DFT results

With mBEEF, we obtain for L12 Pt3Sn a volume of 15.7 Å³/atom. Measurements on it find a volume of 16.00 Å³/atom (diffraction).